{"compound": "Ge2SSe", "space_group": "P21/m", "system": "under uniaxial strain of -0.8% in the [100] direction", "method": "GLLB-SC", "hole mass (harmonic mean over directions) [m_e]": 0.500}
{"compound": "Zn4GeSiO8", "space_group": "P3m1", "method": "PBEsol", "theoretical smallest direct gap [eV]": 1.878}
{"compound": "Hf3VS8", "space_group": "P-3m1", "method": "LDA", "net magnetic moment [μB per atom]": 0.08}
{"compound": "tetragonal K2SnBr6", "space_group": "P4/mnc", "system": "biaxially strained by +2.4% in the (001) plane", "measured": "unstrained K2SnBr6 (phase not stated): density = 3.783 g/cm³", "method": "PBE", "lattice constant a [Å]": 7.732, "lattice constant c [Å]": 10.96, "density [g/cm³]": 3.430, "mean distance to the nearest neighbour [Å]": 2.840, "shortest distance from Sn to its first shell of neighbours [Å]": 2.647, "longest distance from Sn to its first shell of neighbours [Å]": 2.660}
{"compound": "GaSe", "system": "sheet, +2.25% biaxial strain in its plane", "method": "vdW-DF2", "lowest optical phonon at the zone centre (negative if imaginary) [cm⁻¹]": 50.04}
{"compound": "SrSe", "space_group": "Fm-3m", "method": "LDA", "mean electron effective mass [electron masses]": 0.36}
{"compound": "Bi2SbSe3", "space_group": "P3m1", "method": "HSE06", "theoretical band gap [eV]": 0.00}
{"compound": "2H-CuGaO2", "space_group": "P63/mmc", "measured": "CuGaO2 (R-3m): density = 6.034 g/cm³ (X-ray)", "method": "PBE+D3(BJ)", "density [g/cm³]": 6.147, "mean distance to the nearest neighbour [Å]": 1.898, "lattice constant a [Å]": 2.990, "lattice constant c [Å]": 11.53, "shortest distance from Cu to another atom [Å]": 1.862}
{"compound": "ThRu2", "space_group": "Fd-3m", "system": "biaxially strained by +2% in the (001) plane", "method": "WC", "remark": "doubtful: the average over energy may be far from the value at the Fermi level itself, and can even change the other way", "density of states within about 0.2 eV of the Fermi level [states/eV per atom]": 1.213}
{"compound": "Rb4AsF", "space_group": "R-3m", "method": "PBEsol", "volume [Å³ per atom]": 34.5}
{"compound": "LiMg2", "space_group": "P-3m1", "system": "under uniaxial strain of +0.75% in the [11-20] direction", "method": "MEAM (force field)", "uniaxial stress, positive in tension [GPa]": 0.256}
{"compound": "B2PN", "space_group": "P-4m2", "system": "biaxially strained by -2.4% in the (001) plane", "method": "PBEsol", "volume [Å³ per atom]": 8.3}
{"compound": "TaPbSe2", "space_group": "P-6m2", "system": "-1% uniaxial strain along [11-20]", "measured": "unstrained TaPbSe2 (P-6m2): volume = 23.96 Å³/atom (diffraction)", "method": "LDA", "volume [Å³ per atom]": 23.0}
{"compound": "ZrS", "space_group": "P4/nmm", "measured": "volume = 19.88 Å³/atom (diffraction)", "method": "rev-vdW-DF2", "volume [Å³ per atom]": 17.9}
{"compound": "AgTaO3", "space_group": "R-3c", "method": "BLYP", "theoretical band gap [eV]": 1.90}
{"compound": "Ba2ZrSnO6", "space_group": "P4/mmm", "method": "MACE-MPA-0 (machine-learned potential)", "shear modulus (Hill average) [GPa]": 82.25, "Young's modulus (Hill average) [GPa]": 206.5, "elastic constant C11 [GPa]": 259.5, "elastic constant C12 [GPa]": 78.10, "elastic constant C13 [GPa]": 80.83, "elastic constant C33 [GPa]": 267.4}